First-principles data

Li2Zr7N10 (C2/m) was studied in r2SCAN, where its formation energy from the elements equals -1.6 eV per atom. CaLaMgGaO5 (P2_12_12_1) was studied in HSE06, where its formation energy from the elements equals -2.8 eV per atom. Ag2InGaSe4 (I-4) was studied in r2SCAN+rVV10, where its formation energy from the elements equals -0.5 eV per atom. Within r2SCAN, Ta6Co8Be15 (Fm-3m) is found to have a formation energy from the elements of -0.3 eV per atom. Ca20PbHgSn6As6Se18 (P-31m) was studied in r2SCAN+rVV10, where its formation energy from the elements equals -1.7 eV per atom. Within r2SCAN, BaNi2P4 (P6_222) is found to have a formation energy from the elements of -0.7 eV per atom. yavapaiite-type BaMo(PO4)2 was studied in r2SCAN+U, where its formation energy from the elements equals -2.7 eV per atom. In the lab, Cu2ZnSnS4 (I-4) shows a formation enthalpy of -467.6 kJ/mol. stannite Cu2ZnSnS4 was studied in HSE06, where its formation energy from the elements equals -0.6 eV per atom. Within r2SCAN, Ta3B4As (P-6m2) is found to have a formation energy from the elements of -0.7 eV per atom. CuGe3SbTe (P3m1) was studied in r2SCAN+rVV10, where its formation energy from the elements equals 0.0 eV per atom. Within r2SCAN+rVV10, RbLa4Sb3S2 (R3m) is found to have a formation energy from the elements of -1.7 eV per atom. Within r2SCAN, FeNiP6 (C2/m) is found to have a formation energy from the elements of -0.4 eV per atom. FeIrTa2O8 (Imm2) was studied in r2SCAN+U, where its formation energy from the elements equals -2.4 eV per atom. CdIn2GeN4 (I-42m) was studied in HSE06+D3, where its formation energy from the elements equals 0.0 eV per atom. La6Ce3N10 (R3m) was studied in r2SCAN, where its formation energy from the elements equals -1.5 eV per atom. Fe2PN3 (Cmc2_1) was studied in r2SCAN, where its formation energy from the elements equals -0.3 eV per atom. La2OTe2 (C2/m) was studied in r2SCAN, where its formation energy from the elements equals -2.5 eV per atom. Within r2SCAN+rVV10, W2Te3Se (P6_3/mmc) is found to have a formation energy from the elements of -0.2 eV per atom. La2Mo3S12 (P-42_1m) was studied in r2SCAN, where its formation energy from the elements equals -0.9 eV per atom. HgTiTeO6 (P312) was studied in r2SCAN, where its formation energy from the elements equals -1.7 eV per atom. Within r2SCAN, Ta5VS4 (Aem2) is found to have a formation energy from the elements of -0.9 eV per atom. Within r2SCAN, Nd4Ni4In (Immm) is found to have a formation energy from the elements of -0.4 eV per atom. Within r2SCANh, Cu12Zn6SnSi5Te12S12 (C2) is found to have a formation energy from the elements of -0.5 eV per atom. Experimentally, InN (P63mc) has a formation enthalpy of -17.6 kJ/mol (wurtzite, 298 K). InN was studied in r2SCAN+rVV10, where its formation energy from the elements equals -0.1 eV per atom. Sb4(AsN2)(N3)11 (P1) was studied in r2SCAN+rVV10, where its formation energy from the elements equals 0.6 eV per atom. Within PBEsol, sodalite-type Ca4Al6O13 is found to have a formation energy from the elements of -3.1 eV per atom. GdGe39AsSe32S7 (P1) was studied in r2SCAN, where its formation energy from the elements equals -0.2 eV per atom. Mg10(CN2)9BrCl (P-3m1) was studied in r2SCAN+rVV10, where its formation energy from the elements equals -0.9 eV per atom. SrMgBe4As4 (P-3m1) was studied in r2SCAN, where its formation energy from the elements equals -0.6 eV per atom. Within r2SCAN, AlGeO2(AsO4) (P1) is found to have a formation energy from the elements of -2.0 eV per atom. Within r2SCAN, Sc3Ti4WN8 (R-3m) is found to have a formation energy from the elements of -1.8 eV per atom. Within r2SCAN, FeCo2Pd3 (Cmmm) is found to have a formation energy from the elements of 0.0 eV per atom.